Calculated properties

We ran EAM (force field) on Mo2WAl (Fm-3m) and found that its average volume per atom is 16.4 Å3/atom.

We ran rVV10 on trigonal TiPtS2Se2 (#164) (external pressure of 6 GPa) and found that its average volume per atom is 18.9 Å3/atom.

When tetragonal TaNbPd (#129) is calculated with HSE06 hybrid DFT, the average volume per atom is 16.8 Å3/atom.

We ran r2SCAN+rVV10 on 4H-Cu and found that its average volume per atom is 11.3 Å3/atom. In experiments on Cu (Fm-3m), the volume is 11.81 Å³/atom (diffraction).

When monoclinic La6AsP3Se2 (#5) is calculated with SevenNet-0 (machine-learned potential), the average volume per atom is 28.3 Å3/atom.

We ran BLYP on rhombohedral In2S (#166) (remark: doubtful: it relaxed to a cell whose proportions differ from the given one's by over 8%) and found that its average volume per atom is 35.3 Å3/atom.

When Zn3S2Se (P3m1) (+3% biaxial strain in the (0001) plane) is calculated with PET-OMAD-S+D3(BJ) (machine-learned potential), the average volume per atom is 20.4 Å3/atom.

When half-Heusler TaIrGe ((110)-plane biaxial strain: +0.8%) is calculated with SevenNet-l3i5 (machine-learned potential), the average volume per atom is 18.3 Å3/atom.